## SnZrTe4, sheet
MS2 results
average DOS within approximately ±0.2 eV of the Fermi level: 0.273 states/eV per atom

## AlN, sheet
GGA-PBE results
ionisation energy: 5.3 eV

## hexagonal Rb3As, under biaxial strain of +2% in the (0001) plane
PBEsol+D3 results
V/N: 42 Å^3/atom

## BN in F-43m, -1% biaxial strain in the (001) plane
PBE+D4 results
calculated E_g^dir: 8.840 eV
experiment: BN (hexagonal layered, P63/mmc): smallest direct gap 6.36 eV (film, 300 K, photocurrent excitation spectroscopy)

## MgCd3S2Se2 in Amm2, +2.4% biaxial strain in the (010) plane, other dimensions held
HSE results
calculated E_g^dir: 2.039 eV

## Ba2ZrPbO6 in Fm-3m
GGA-PBEsol results
remark: doubtful
hole effective mass m_h* harmonically averaged over directions: 1.273 m0

## Ta2CaSrO6 in P4/mmm, #123
PW91 results
remark: doubtful: it includes the strain energy of another functional's geometry
formation enthalpy: -2.9 eV/atom

## NiRu3Si4 in R3, #146, at the lattice parameters of Co3NiSi4
GGA-PBEsol results
average nearest-neighbor distance: 2.293 Å
avg. NN distance at the Ru site (13 neighbors): 2.524 Å

## cubic RuTe2
LDA results
remark: doubtful: the gap is so narrow that the bands may be crossed or inverted
calculated E_gap: 0.0 eV
experiment: band gap 0.39 eV (single crystal, optical absorption)

## Ni3Co2Si10 in R-3m, #166
GGA-PBE results
remark: doubtful: it includes the strain energy of another functional's geometry
formation enthalpy: -0.4 eV/atom

## Fe2CoNiB2 in Pma2, +1.5% biaxial strain in the (001) plane
GGA-PBEsol results
remark: doubtful
strain-induced change in total energy: 4.425 meV per atom

## MnGeO4 in Cmmm, #65
GGA-PBE results
remark: not the ground state
magnetic moment: 0.5 μ_B/atom

## CsCl in P63/mmc, #194
GW (G0W0@PBE) results
calculated E_gap: 7.2 eV
experiment: CsCl (CsCl type, Pm-3m): band gap 8.3 eV (mostly low-temperature values)

## wurtzite SiC, B4-type starting model
WC results
V/N: 10 Å^3/atom
experiment: volume 10.34 Å³/atom (diffraction)

## ScSbSe2Te in R3m
PET-OMat-S+D3(BJ) (machine-learned potential) results
V/N: 26 Å^3/atom

## Ti in P6/mmm, at 8 GPa
r²SCAN results
lowest zone-center optical phonon frequency (negative if imaginary): 159.3 cm-1